Calculated properties

Task: estimate the LDA result for hexagonal PdGa5 (space group P-62m, #189).
Answer: mean atomic volume 15.9 Å^3/atom
Experimentally, PdGa5 (I4/mcm) has a volume of 17.33 Å³/atom (diffraction).

Task: estimate the r2SCAN result for hexagonal MgZrAu2Si2 (space group P-6m2, #187).
Answer: mean atomic volume 17.5 Å^3/atom

Q: What does GFN1-xTB (tight binding) give for rhombohedral InGa3AlAs5 (space group R3m, #160)?
A: The mean atomic volume is 23.8 Å^3/atom.

Task: estimate the PBEsol result for Na2AsPS4 (space group P1).
Answer: mean atomic volume 22.6 Å^3/atom

Task: estimate the r²SCAN+D3(BJ) result for rhombohedral Ta2CTe2 (space group R-3m, #166).
Answer: mean atomic volume 19.9 Å^3/atom

Q: What does PBEsol give for orthorhombic In3Al2P3As2 (space group Imm2, #44) (+1% (001) biaxial strain)?
A: The mean atomic volume is 24.5 Å^3/atom.

Task: estimate the LDA result for orthorhombic TiNiAl2 (space group Cmcm, #63).
Answer: mean atomic volume 13.8 Å^3/atom

Q: What does HSE06 give for cubic MgCu4Zn (space group F-43m, #216)?
A: The mean atomic volume is 14.0 Å^3/atom.